Rb2AgCl3 (Pnma): theory against experiment

Bulk modulus. Calculations give 21 GPa with r2SCAN+rVV10. Measurements give 19.5 GPa (single crystal, 293 K, single-crystal X-ray diffraction in a diamond anvil cell).